Computed values

Ge3Si7 [Imm2], +1.6% biaxial strain in the (001) plane, other dimensions held
functional: GGA-PBEsol
remark: doubtful: the gap is so narrow that the bands may be inverted
hole mass (harmonic mean over directions): 0.199 m_e

W2MoSi6 [C222], -0.5% biaxial strain in the (001) plane
functional: PET-OMAD-S+D3(BJ) (machine-learned potential)
lowest optical phonon at the zone centre (negative if imaginary): 152.2 cm⁻¹

MnCd4Se5 [R3m], at 2 GPa
functional: GGA-PBEsol
volume: 26.5 Å³/atom

Ta2Se5 [I4/mmm], on the lattice of Ta2S5
functional: GGA-PBE
mean distance to the nearest neighbour: 2.336 Å
mean distance from the Se site to its 2 nearest neighbours: 2.350 Å

Al12MoCrTi2 [P4/mmm]
functional: GGA-PBE
density of states within about 0.4 eV of the Fermi level: 0.408 states/eV per atom
spin polarisation near the Fermi level: 2.36 %
largest spin moment on one atom: 1.871 μB

rock-salt RbI [Fm-3m]
functional: rSCAN
volume: 50.8 Å³/atom
experiment: volume 49.21 Å³/atom (diffraction)

Li3Na2F5 [I4/mmm], -3% biaxial strain in the (001) plane
functional: GGA-PBEsol
volume: 9.7 Å³/atom

Sn2Si3C4Ge [Cm]
functional: DFT-LDA
remark: doubtful: it includes the strain energy of another functional's geometry
energy of formation: 0.47 eV/atom

IrPdGe [P63/mmc]
functional: GGA-PBEsol
density: 14.34 g/cm³
mean distance to the nearest neighbour: 2.553 Å
lattice constant a: 4.230 Å
lattice constant c: 5.550 Å
mean distance from the Ir site to its 14 nearest neighbours: 2.804 Å

MoMgPb2O6 [C2/m]
functional: revPBE+U
volume: 13.3 Å³/atom

Sn3Ge3N8 [Pm]
functional: SevenNet-l3i5+D3(BJ) (machine-learned potential)
shear modulus (Hill average): 40.80 GPa
Young's modulus (Hill average): 107.6 GPa

CuAgCd [Imma], -1% biaxial strain in the (010) plane
functional: GGA-PBEsol
lattice constant a: 4.909 Å
lattice constant b: 5.599 Å
lattice constant c: 7.096 Å
density: 9.665 g/cm³
mean distance to the nearest neighbour: 2.637 Å
shortest distance from Cd to its first shell of neighbours: 2.886 Å